Ta4TiNbFe2 in P4/mmm by PBEsol -> formation energy from the elements -0.1 eV atom⁻¹
SrCu2SiS4 in I-42m by PBEsol -> volume 19 Å³/atom
Eu2MgZnAl6 in C222, under biaxial strain of +1.5% in the (100) plane by PBEsol -> unit-cell parameter a 5.991 Å, b 11.53 Å, unit cell dimension c 6.141 Å, density 4.351 g/cc, mean nearest-neighbour distance 2.737 Å, distance from zinc to the closest atom in its first coordination shell 2.606 Å
BaAlBO3F2 in P63/m, at a pressure of 4 GPa by HSE06 -> unit-cell parameter a 4.838 Å, unit cell dimension c 9.188 Å, density 4.657 g/cc, mean nearest-neighbour distance 1.718 Å, distance from barium to the closest atom in its first coordination shell 2.832 Å, distance from barium to the furthest atom in its first coordination sphere 2.867 Å [experiment: BaAlBO3F2 (P63/m) at ambient pressure: a = 4.882, c = 9.398 Å (diffraction)]
LaCoNb2O7Br in P4/mmm by HSEsol -> maximum site-projected spin moment 2.691 μB
CdMg2S2Se in R3m by r2SCAN -> harmonic mean of the directional hole effective masses 0.484 mₑ, arithmetic mean of the Voigt and Reuss shear moduli 18.58 GPa, Young's modulus (Voigt–Reuss–Hill average) 50.23 GPa, elastic stiffness constant C11 83.32 GPa, elastic stiffness constant C12 46.37 GPa
Sr2In6Cd in P-3m1 by PBEsol+SOC -> electronic DOS in a window of about ±0.2 eV centered on the Fermi energy 0.437 states/eV per atom
HfRhIn5 in P4/mmm by PBEsol -> formation energy from the elements -0.2 eV atom⁻¹
Sn3Si in Imm2, at a pressure of 1 GPa by mBJ (remark: doubtful: so small a gap may close between the k-points) -> calculated band gap 0.1 eV
TiCo2NiSi5 in P3m1 by MACE-MPA-0 (machine-learned potential) -> incompressibility 165 GPa
Li2ReCl6 in P-31m, lattice fixed to that of Li2ReBr6 by PBEsol+SOC -> maximum site-projected spin moment 2.225 μB, maximum absolute local orbital moment 0.086 μB
FeAlSi2 in Cmcm, +3% [001] uniaxial strain by LDA -> electronic DOS in a window of about ±0.2 eV centered on the Fermi energy 0.375 states/eV per atom
Rb2KCu3P2 in R-3m by HSE12 -> E_onset (α = 10 μm⁻¹) 2.793 eV, reflectance R at λ = 589 nm 21.90 %, n at 589 nm 2.759, extinction coefficient κ (λ = 589 nm) 0.000, n at 193 nm 1.684, extinction coefficient κ (λ = 193 nm) 1.211
Mn7LiCu4 in Pmm2 by SevenNet-0 (machine-learned potential) -> volume 11 Å³/atom
CTe2 in Pbcn by rVV10 -> harmonic mean of the directional hole effective masses 0.300 mₑ
Y5NiSe4 in I4/m by r2SCAN -> elastic stiffness constant C33 176.5 GPa, elastic stiffness constant C44 34.66 GPa, ν_VRH 0.271, longitudinal acoustic velocity (polycrystalline average) 4.675 km s⁻¹, aggregate shear-wave velocity V_S 2.620 km s⁻¹, Debye temperature Θ_D from the average sound velocity 301.5 K
SrFeN2 in Cmce, under biaxial strain of +2.25% in the (100) plane by r2SCAN -> volume 14 Å³/atom
La2Rh4CoAs3 in P-4m2 by HSE06 -> net spin moment 0.2 μB per atom
PdSn4 in Ccce, +1% uniaxial strain along [100] by r2SCAN -> distance from palladium to the furthest atom in its first coordination sphere 2.817 Å, average transverse strain -0.298 %
ZnHgS2 in P21/m, on the lattice of CdHgS2 by HSE06 -> calculated smallest valence-to-conduction band gap at the same k-point 1.870 eV, harmonic mean of the directional hole effective masses 0.427 mₑ
PbVO3 in P21/m by r2SCAN -> arithmetic mean of the Voigt and Reuss shear moduli 35.89 GPa, Young's modulus (Voigt–Reuss–Hill average) 87.69 GPa, maximum site-projected spin moment 0.794 μB, ν_VRH 0.222, longitudinal acoustic velocity (polycrystalline average) 3.827 km s⁻¹, aggregate shear-wave velocity V_S 2.288 km s⁻¹
Mo3S5Se in P3m1 by LDA -> calculated smallest valence-to-conduction band gap at the same k-point 1.171 eV
W3ReMn8 in P3m1 by SCAN -> volume 12 Å³/atom
Pb in I4/mmm by CHGNet 0.3.0 (machine-learned potential) (remark: doubtful) -> incompressibility 26 GPa [experiment: Pb (fcc (cF4), Fm-3m): bulk modulus = 42 GPa (powder, 300 K, energy-dispersive XRD in diamond-anvil cell)]